Computed values

PBE gives TiSiO₄ (Cmmm, orthorhombic) (under biaxial strain of +1.5% in the (010) plane, other dimensions fixed) a calculated lowest direct band-gap energy E_dir of 1.109 eV.
SevenNet-0 (machine-learned potential) predicts that NbAs (I4₁md, tetragonal) (at the lattice parameters of NbP) has a lowest zone-center optical phonon frequency (negative if imaginary) of 113.2 1/cm.
HSE06@PBE gives BaSr₂Cl₆ (P6̄, hexagonal) (under biaxial strain of -4.5% in the (0001) plane) a calculated lowest direct band-gap energy E_dir of 6.282 eV.
PBEsol predicts that CdZn3S4 (P3m1) has an effective mass of electrons of 0.16 m_0.
LDA gives K₄SbVO₆ (P3, trigonal) (remark: doubtful: it includes the strain energy of another functional's geometry) an E_f of -1.96 eV atom⁻¹.
MACE-MPA-0 (machine-learned potential) gives TaTi2C2Si (P3m1) (+4.5% shear strain between [1-100] and [11-20]) a strain energy of 10.54 meV per atom and a shear stress of 6.097 GPa.
LDA gives PtReSe₄ (P3m1, trigonal) (at 1.5 GPa) a DOS within ~0.2 eV of EF of 0.618 states/eV per atom, a spin polarization near EF of 60.53 % and a highest spin moment of any atom of 0.709 Bohr magnetons.
LDA gives Ti₄CrC₅ (R3̄m, rhombohedral) (under biaxial strain of -1.5% in the (0001) plane) a total magnetic moment per atom of 0.01 μ_B/atom.
SCAN predicts that InGaO₃ (R3m, rhombohedral) (remark: doubtful) has a DOS within ~0.2 eV of EF of 0.064 states/eV per atom.
r²SCAN+D3(BJ)-ATM+SOC gives Zr8Mo4CN3 (P-3m1) a DOS within ~0.4 eV of EF of 0.893 states/eV per atom.
SCAN predicts that SnGeSi (Pmm2, orthorhombic) has a calculated band gap Eg of 0.00 eV.
PBEsol gives ZrGe₃O₈ (C2/m, monoclinic) a D_calc of 5.909 g/cc, a nearest-neighbor distance averaged over all atoms of 1.914 Å, a unit cell dimension a of 8.989 Å, a b lattice parameter of 6.019 Å, a length of lattice vector c of 4.543 Å and a conventional unit cell angle β of 91.27 degrees.
LAK predicts that ordered In₀.₅Al₀.₅BN₂ (R3m, rhombohedral) has an effective mass of electrons of 0.45 m_0.
HSE06@PBE predicts that ordered Mg₀.₂₅Zn₀.₇₅O (Cm, monoclinic) (+1.8% shear deformation between [010] and [100]) has a calculated band gap Eg of 3.11 eV. Experiment gives Mg0.25Zn0.75O (alloy, P63mc) a band gap of 3.83 eV (film, optical absorption).
PET-MAD-S 1.6 (machine-learned potential) gives WRu3O8 (P2/m) a lowest zone-center optical phonon frequency (negative if imaginary) of -36.87 1/cm.
PBEsol gives PdAgCu₂ (P4/mmm, tetragonal) an E_f of -0.04 eV atom⁻¹.
PBE0@PBE predicts that ordered W₀.₅Mo₀.₅S₁.₅Se₀.₅ (P3m1, trigonal) (under biaxial strain of +1% in the (0001) plane) has a calculated lowest direct band-gap energy E_dir of 2.542 eV.
LDA gives ZrOS (P2₁3, cubic) a calculated lowest direct band-gap energy E_dir of 2.938 eV.
PBEsol predicts that Ti₄Al₂CN (P3̄m1, trigonal) (ε_[11̄00] = -1.5%, uniaxial) has a unit cell dimension a of 2.973 Å, a length of lattice vector c of 13.62 Å, a D_calc of 4.290 g/cc, a nearest-neighbor distance averaged over all atoms of 2.253 Å, a minimum distance from Ti to its nearest neighbors of 2.057 Å and a d_max from Ti to its first coordination shell of 2.081 Å. Experiment gives unstrained Ti2AlC0.5N0.5 (alloy, hexagonal, P63/mmc) a density of 4.2 g/cm³ (polycrystal, experimental density).
r²SCAN+D4 predicts that AgNO₂ (Imm2, orthorhombic) (ε_[100] = -1.2%, uniaxial) has an effective mass of electrons of 1.66 m_0.
PBE+D3(BJ) predicts that ordered In₀.₂₅Ga₀.₇₅Se₀.₅S₀.₅ (P3m1, trigonal) has a hole effective mass mh* harmonically averaged over directions of 0.284 m_0, a G_VRH of 18.57 GPa, a modulus of elasticity (Hill average) of 46.46 GPa, an elastic modulus C11 of 89.97 GPa and an elastic modulus C12 of 24.75 GPa.
PBE predicts that Sr₂LaIrO₆ (R3̄, rhombohedral) has a total magnetic moment per atom of 0.20 μ_B/atom.
MACE-MPA-0 (machine-learned potential) gives HfNbAlC (P6̄m2, hexagonal) (P6̄m2 atomic arrangement with 33% mixed pairs) a G_VRH of 89.32 GPa, a modulus of elasticity (Hill average) of 223.5 GPa, a largest normal-mode wavenumber at the simulation cell's Brillouin-zone center of 510.4 1/cm and a total-energy difference E − E(ordered P3̄m1) of 19.48 meV per atom.
PBE predicts that FePtPdNi (Pmmm, orthorhombic) (under biaxial strain of -1.2% in the (010) plane) has a volume per atom of 13.5 Å3/atom.
PBE predicts that Cd2SSe (R-3m) (+1.6% biaxial strain in the (0001) plane) has a strain energy of 3.724 meV per atom and a mean in-plane normal stress in the tension-positive convention of 1.645 GPa.
PBE gives ordered Mg₀.₅Zn₀.₅Al₂O₄ (F4̄3m, cubic) a G_VRH of 99.64 GPa, a modulus of elasticity (Hill average) of 253.5 GPa, an elastic modulus C11 of 266.1 GPa, an elastic modulus C12 of 145.1 GPa and an elastic modulus C44 of 139.2 GPa.
PBE+U gives CoAl₂O₄ spinel a total magnetic moment per atom of 0.00 μ_B/atom.
PET-OMat-S (machine-learned potential) predicts that MnFe₂Ni₃ (Pmma, orthorhombic) (remark: without LO-TO splitting) has a highest phonon wavenumber at q = 0 (without LO–TO splitting) of 288 1/cm.
PBEsol gives an isolated sheet of GeSe (in-plane strain: +1%, biaxial) an EA of 3.50 eV.
LAK predicts that NaFeSn2O6 (C2/c) (+1.6% biaxial strain in the (001) plane) (remark: not the ground state) has a highest spin moment of any atom of 4.162 Bohr magnetons.
PET-OMat-S (machine-learned potential) predicts that Ag₃Cu₃In₂ (Pmm2, orthorhombic) has a lowest zone-center optical phonon frequency (negative if imaginary) of 67.65 1/cm.
MACE-MPA-0 (machine-learned potential) gives MgGeN₂ (P3m1, trigonal) a volume per atom of 12.5 Å3/atom.